Computed values

intermetallic CoNi₂AgAl₄ [Pmmm, no. 47] was studied in PBEsol, where its average DOS within approximately ±0.2 eV of the Fermi level equals 0.459 states/eV per atom, its spin polarisation near the Fermi level equals -12.61 % and its largest on-site spin moment equals 0.424 μ_B.

Within PBEsol, Zn₄Te₂SSe [P1, no. 1] is found to have a calculated bandgap energy of 0.9 eV.

Within PBEsol, potassium scandium titanium oxide (KScTi₂O₆) [P4/mmm, no. 123] is found to have a heat of formation of -2.9 eV/atom.

intermetallic LiAuCuTl [F4̄3m, no. 216] was studied in PET-OMat-S (machine-learned potential) (remark: without LO-TO splitting), where its maximum zone-center phonon frequency (no LO-TO splitting) equals 302 cm⁻¹.

Within revPBE, a 2D sheet of NiSnO₂Cl₂ (uniaxial strain of +1.5% parallel to the shortest primitive vector, no Poisson relaxation) is found to have a net spin moment of 0.3 Bohr magnetons per atom.

Within LDA, wurtzite gallium nitride (+3% shear deformation between [11̄00] and [0001]) is found to have a calculated bandgap energy of 2.0 eV. In the lab, unstrained GaN (P63mc) shows a band gap of 3.34 eV.

Within r²SCAN, magnesium antimonide (Mg₂Sb) [I4/mmm, no. 139] (remark: doubtful: it includes the strain energy of another functional's geometry) is found to have a heat of formation of -0.3 eV/atom.

Within PBEsol, Mg₂Hg₃S₄Se [R3m, no. 160] is found to have a harmonic average of the effective mass of holes over crystal directions of 0.198 m_0.

intermetallic Fe₃Co₂Ni [P3̄m1, no. 164] ((0001)-plane biaxial strain: +1.5%) was studied in PBEsol (remark: doubtful), where its energy relative to the unstrained structure equals 6.191 meV per atom.

Within PBEsol, Si₂GeO₆ [C222, no. 21] ((001)-plane biaxial strain: -1.6%) is found to have an a-axis length of 5.061 Å, a b of 8.902 Å, a unit-cell parameter c of 5.781 Å, a D_calc of 2.866 g/cc, an average distance from each atom to its closest neighbor of 1.627 Å and a shortest center-to-vertex distance in the Ge coordination polyhedron of 1.728 Å.

Within PBE+U, silver manganese aluminum fluoride (AgMnAlF₆) [P4₂nm, no. 102] is found to have an a-axis length of 5.002 Å and a unit-cell parameter c of 9.679 Å.

GePb₇C₇Sn [P3m1, no. 156] was studied in PBE (remark: doubtful: it includes the strain energy of another functional's geometry), where its heat of formation equals 1.3 eV/atom.